First-principles data

compound; measured; functional; stiffness matrix element C33 [GPa]; stiffness matrix element C44 [GPa]; stiffness matrix element C66 [GPa]
zircon-type LuPO4; C33 382 GPa (Brillouin scattering), C44 84.6 GPa (Brillouin scattering), C66 21.7 GPa (Brillouin scattering); BEEF-vdW; 352; 76.0; 21.9
malayaite (CaSnSiO5); -; revPBE; 181; 40.5; 42.7